Calculated properties

- Mo₃IrO₈ (P2/m): DFT-PBEsol (remark: doubtful: two programs disagree under PBEsol) magnetization M 0.4 μ_B/atom
- SbSI (Pnma): PBE+D3(BJ) mass density 5.395 g/cm³, mean distance to the closest neighbouring atom 2.711 Å, lattice parameter a 8.433 Å, cell parameter along the b axis 4.056 Å, cell length c 10.10 Å, mean bond length at the S site for 3-fold coordination 2.626 Å [lab value: density = 5.33 g/cm³ (308 K, X-ray), a = 8.52, b = 4.1, c = 10.13 Å (diffraction, on the paper's own axes)]
- CdI2-type HfS₂, freestanding sheet, 2 layers: DFT (LDA) average electron effective mass 0.42 m0
- BaHCl (P4/nmm), neutral interstitial hydrogen (Hᵢ), 24-atom cell: DFT-PBEsol net μ_spin per cell 1 μB, largest local magnetic moment (spin contribution) 0.054 μB
- W₃S₄Se₂ (Cm), neutral tungsten on the selenium site (WSe) (site 2 of 2), 27-atom cell: r2SCAN0 theoretical energy separation between the highest filled and lowest empty states 2.080 eV, net μ_spin per cell 2 μB, largest local magnetic moment (spin contribution) 2.030 μB
- (111) Pd surface (Fm3̄m), 6.7 Å film: RPBE DOS within ~0.2 eV of EF 2.366 states/eV per atom
- In₅GaSbAs₅ (Cm): SevenNet-l3i5+D3(BJ) (machine-learned potential) E_f -0.2 eV/atom
- AlTaO4 (C2/m), (100) surface, 17.4 Å film: HSE06@PBE theoretical E_gap 5.7 eV
- NdB4C2 (P4/mmm): DFT (LDA) lattice parameter a 4.119 Å, cell length c 3.657 Å, mass density 5.662 g/cm³, mean distance to the closest neighbouring atom 1.740 Å, mean bond length at the Nd site for 24-fold coordination 2.913 Å
- Ti3Se4 (P63/m), Te substituting for Se (4-fold site), 1 in 16: DFT-PBEsol lattice parameter a 9.833 Å, cell length c 3.511 Å, average bond length at the dopant site (4 nearest neighbors) 2.724 Å, relative change in volume per atom 1.132 %
- HfTiO₄ (Pc), neutral titanium on the hafnium site (TiHf), 24-atom cell: DFT-PBEsol average outward displacement of the defect's nearest neighbors -0.046 Å, largest displacement of a host atom 0.149 Å
- (010) Fe₆Co₅Ni surface (Cmmm), 11.9 Å film: DFT (r2SCAN) mean distance to the closest neighbouring atom 2.414 Å, height difference between the highest and lowest nuclei in the film 10.12 Å, shortest interatomic distance 2.340 Å
- Cu₃AgCl₄ (P4̄3m): DFT-PBEsol E_f -0.4 eV/atom
- Ga2SeS (P-3m1), sheet, 4 layers: HSE06@PBE EA 3.8 eV
- SnSi₄Ge₅ (Cm), gallium substituting for silicon (GaSi) (site 4 of 4), 1 in 12: DFT (r2SCAN) energy of substitution 0.0 eV
- Co3Ni3Cd2N2 (Pmmm): hybrid DFT (HSE06) largest local magnetic moment (spin contribution) 1.656 μB
- zinc-blende CdTe (F-43m), (110) surface, 11.3 Å film: DFT (r2SCAN) E_surf 0.3 J/m^2
- Rb₂N₂O₃Se₂S (Pm): AM05 (remark: doubtful: the cell and its end members may not have kept one structure) mixing energy relative to Rb₂N₂O₃S₃ and Rb₂N₂O₃Se₃ in the Pm structure 37.90 meV/atom
- Bi2Sb2Se3Te3 (Cm), sheet, 2 layers: PBE+D3 direction-averaged hole mass mh (harmonic mean) 0.304 m0
- simple cubic Ge: DFT-PBEsol lattice parameter a 2.667 Å
- (110) bcc Au surface, 9.2 Å film: WC (remark: doubtful: it includes the strain energy of another functional's geometry) E_surf 1.0 J/m^2 [lab value: Au (Fm-3m): mean surface energy = 1.41 J/m² (at melting point, in vacuum, zero creep)]
- sinoite (Si₂N₂O), (010)-oriented surface, 5.5 Å film: PET-OMat-S (machine-learned potential) E_surf 2.0 J/m^2
- ZrSn3C4 (P-43m): DFT-PBE direction-averaged hole mass mh (harmonic mean) 0.745 m0, mixing energy relative to ZrC and SnC in the F4̄3m structure 71.4 meV/atom, isotropic shear modulus μ (Hill approximation) 61.08 GPa, VRH Young's modulus 156.6 GPa, highest phonon frequency at q = 0 for the cell used in the calculation 681.5 cm^-1
- SiGe (Cm), lead substituting for germanium (PbGe) (site 2 of 7), 1 in 21: DFT (LDA) (remark: doubtful: it includes the strain energy of another functional's geometry) energy of substitution 1.0 eV